| Crystal | Symmetry | System | Functional | Computed bandgap [eV] | observed |
|---|---|---|---|---|---|
| zinc diphosphide (ZnP2) | P-3m1 | on the lattice of HgP2 | rVV10 | 0.00 | unstrained ZnP2 (P41212): band gap = 2.18 eV (single crystal, 293 K) |
| Mo3Ni | Cmmm | - | LDA | 0.00 | - |
| W2P3 | P-6m2 | - | HSE12s | 0.00 | - |
| P2Te | P2_1/m | on the lattice of P2Se | BEEF-vdW | 0.00 | - |